Computed values

r2SCAN run on Ti3B2N2 [R-3m] finished: volume = 9.1 Å^3/atom
r2SCAN+rVV10 run on ZnTlAlSiAs4 [I-4] finished: volume = 23.5 Å^3/atom
r2SCAN+U run on Ni2Ga2Ge2O9 [P-3c1] finished: volume = 9.6 Å^3/atom
r2SCAN run on tantalum [P6/mmm] finished: volume = 18.6 Å^3/atom [observed: Ta (P-421m): volume = 18.44 Å³/atom (295 K, diffraction)]
r2SCAN+rVV10 run on Zn6Se7 [C2/c] finished: volume = 22.9 Å^3/atom
HSE06 run on Mg3In2GaAs3Se3 [Pmn21] finished: volume = 26.5 Å^3/atom
r2SCAN run on Tl2Sb2O(PO4)2 [P-1] finished: volume = 18.1 Å^3/atom
r2SCAN run on Ba2TaNb4O9 [P4/mmm] finished: volume = 13.4 Å^3/atom
rev-vdW-DF2 run on BaZnSi [P4/nmm] finished: volume = 25.1 Å^3/atom [observed: BaZnSi (P63/mmc): volume = 26.90 Å³/atom (diffraction)]
r2SCAN run on IrV3O8 [Imm2] finished: volume = 10.1 Å^3/atom
r2SCAN+rVV10 run on CaCd3O4 [Pm-3m] finished: volume = 13.0 Å^3/atom
r2SCAN run on LaNi2As2 [I4/mmm] finished: volume = 17.4 Å^3/atom
r2SCAN+D4 run on GaHfTe [P4/nmm] finished: volume = 21.2 Å^3/atom
r2SCAN run on LaSbSiO6 [P6322] finished: volume = 12.6 Å^3/atom
r2SCAN run on potassium perrhenate [I41/amd] finished: volume = 19.3 Å^3/atom [observed: KReO4 (I41): volume = 16.84 Å³/atom (diffraction)]
PBEsol run on MgPt [P4/mmm] finished: volume = 15.3 Å^3/atom
r2SCAN run on TaSbO5 [Cc] finished: volume = 11.8 Å^3/atom
r2SCAN run on ScHfAl [P63/mmc] finished: volume = 20.4 Å^3/atom
r2SCAN run on Li2PdH3 [Immm] finished: volume = 9.1 Å^3/atom
r2SCAN+rVV10 run on TlBi [Pm-3m] finished: volume = 30.0 Å^3/atom
r2SCAN run on In3AlS6 [R3] finished: volume = 20.9 Å^3/atom
r2SCAN+U run on LiFe2Rh3O8 [P4332] finished: volume = 10.6 Å^3/atom
r2SCAN run on BaCaZn2O4 [P21/c] finished: volume = 14.0 Å^3/atom
r2SCAN+U run on Cu2SiO4 [I41/amd] finished: volume = 10.2 Å^3/atom